DFT results

A neutral As vacancy (next to 4 In) in In4GaAs5 in I-4 (40-atom cell) was studied in HSE06 hybrid DFT, where its theoretical largest energy gap near the Fermi level equals 0.992 eV and its theoretical E_gap (HOMO-LUMO) equals 0.000 eV. Experimentally, In0.8Ga0.2As (alloy, zinc blende, F-43m) has a band gap of 0.55 eV (film, 77 K, photoluminescence).

Within HSE06 hybrid DFT, Si at the Cu position in stannite SnHgCu2Se4 (1 out of 8) is found to have a theoretical largest energy gap near the Fermi level of 0.349 eV and a theoretical E_gap (HOMO-LUMO) of 0.000 eV. In experiments on undoped SnHgCu2Se4 (tetragonal, I-42m), the band gap is 0.17 eV.

Within r2SCAN meta-GGA, Sb substituting for Se (3-fold site) in LaCuSe2 in P21/c (1 in 16) is found to have a theoretical largest energy gap near the Fermi level of 0.956 eV and a theoretical E_gap (HOMO-LUMO) of 0.000 eV.

Within HSE06 hybrid DFT, In2Cd3GeO8 in Cm is found to have a theoretical largest energy gap near the Fermi level of 1.805 eV and a theoretical E_gap (HOMO-LUMO) of 1.805 eV.

Within HSE06 hybrid DFT, P at the Se position in Cd8SeTe7 in P3m1 (1 out of 4) is found to have a theoretical largest energy gap near the Fermi level of 1.424 eV and a theoretical E_gap (HOMO-LUMO) of 0.000 eV.

Within HISS, Bi substituting for Te in Cs2PdSeTe in Cm (1 in 7) is found to have a theoretical largest energy gap near the Fermi level of 0.770 eV, a theoretical E_gap (HOMO-LUMO) of 0.770 eV, a M_tot per cell of 1 μ_B and a highest spin moment of any atom of 0.306 μ_B.

Ba4AsSe2Cl in P2/m was studied in HISS, where its theoretical largest energy gap near the Fermi level equals 1.300 eV and its theoretical E_gap (HOMO-LUMO) equals 1.300 eV.

A neutral La vacancy defect in TaLaN2O in Pbcm (40-site supercell) was studied in PBE0, where its theoretical largest energy gap near the Fermi level equals 1.219 eV, its M_tot per cell equals 3 μ_B and its highest spin moment of any atom equals 0.451 μ_B. In the lab, undoped TaLaN2O (C2/m) shows a band gap of 1.99 eV (powder, diffuse reflectance).